Simulation summary

Calculations on monoclinic C10H12CuN8S2 (P21/c, no. 14) with HSE yield a calculated min. direct gap of 3.24 eV. With HSE, we obtain for monoclinic BaMn2Si2O7 (C2/c, no. 15) a calculated min. direct gap of 4.18 eV. Calculations on Li2CaCrO4 (I-42m) with HSE yield a calculated min. direct gap of 4.16 eV. Calculations on rhombohedral CaSn3Br8 (R-3m, no. 166) with HSE yield a calculated min. direct gap of 3.15 eV, a calculated energy gap including spin-orbit interaction of 2.95 eV and a calculated direct band gap with SOC of 3.08 eV. Calculations on monoclinic CaCuV2O7 (P2/c, no. 13) with HSE yield a calculated min. direct gap of 3.68 eV. Calculations on triclinic Zn2GaV3O11 (P-1, no. 2) with HSE yield a calculated min. direct gap of 4.23 eV and a calculated energy gap including spin-orbit interaction of 4.15 eV. Calculations on orthorhombic K2InSn2Cl7 (Imm2, no. 44) with HSE yield a calculated min. direct gap of 2.84 eV, a calculated energy gap including spin-orbit interaction of 2.73 eV and a calculated direct band gap with SOC of 2.73 eV. With HSE, we obtain for hexagonal Er3CuSnS7 (P63, no. 173) (remark: 4f levels left out) a calculated min. direct gap of 2.48 eV, a calculated energy gap including spin-orbit interaction of 2.47 eV and a calculated direct band gap with SOC of 2.47 eV. With r²SCAN, we obtain for K3(AsF6)Cl2 (C2/m) a calculated min. direct gap of 4.06 eV. Calculations on NdSbOSe2 (P4/nmm) with HSE (remark: 4f levels left out) yield a calculated min. direct gap of 0.07 eV. With HSE, we obtain for orthorhombic potassium tetrafluorogallate (Cmcm, no. 63) a calculated min. direct gap of 8.19 eV and a calculated energy gap including spin-orbit interaction of 7.96 eV. Calculations on SbSBr (Pnma) with HSE yield a calculated min. direct gap of 2.57 eV, a calculated energy gap including spin-orbit interaction of 2.30 eV and a calculated direct band gap with SOC of 2.47 eV. In the lab, SbSBr (Pnma) shows a band gap of 2.2 eV and an optical gap of 2.2 eV (approximate, light absorption). Calculations on orthorhombic Rb2NbNiS4 (Fddd, no. 70) with HSE yield a calculated min. direct gap of 2.67 eV. Calculations on rhombohedral HoH2Br (R-3m, no. 166) with HSE (remark: 4f levels left out) yield a calculated min. direct gap of 2.73 eV. With HSE, we obtain for monoclinic C10H8Cl2Fe (C2/c, no. 15) a calculated min. direct gap of 4.92 eV and a calculated energy gap including spin-orbit interaction of 4.86 eV. With HSE, we obtain for rhombohedral Rb2CaMnBr6 (R-3, no. 148) a calculated min. direct gap of 5.22 eV. Calculations on monoclinic GdMoN3 (C2/c, no. 15) with HSE yield a calculated min. direct gap of 3.15 eV. With HSE, we obtain for rhombohedral BaCaPCl (R3m, no. 160) a calculated min. direct gap of 2.16 eV and a calculated energy gap including spin-orbit interaction of 1.98 eV. Calculations on monoclinic KInPu2Cl8 (P2/m, no. 10) with r²SCAN+U yield a calculated min. direct gap of 1.86 eV and a calculated energy gap including spin-orbit interaction of 1.83 eV. With HSE, we obtain for trigonal CsNaMoBr6 (P312, no. 149) a calculated min. direct gap of 1.43 eV. With HSE, we obtain for Li3TeS3Br (R3m) a calculated min. direct gap of 3.10 eV, a calculated energy gap including spin-orbit interaction of 3.06 eV and a calculated direct band gap with SOC of 3.06 eV. Calculations on tetragonal Cs5AgO2Se (P4/mmm, no. 123) with HSE yield a calculated min. direct gap of 2.39 eV and a calculated energy gap including spin-orbit interaction of 2.34 eV. Calculations on triclinic Er2Au5F21 (P-1, no. 2) with HSE (remark: 4f levels left out) yield a calculated min. direct gap of 3.99 eV, a calculated energy gap including spin-orbit interaction of 3.86 eV and a calculated direct band gap with SOC of 3.86 eV. With HSE, we obtain for triclinic LiZnBO3 (P-1, no. 2) a calculated min. direct gap of 5.55 eV and a calculated energy gap including spin-orbit interaction of 5.54 eV.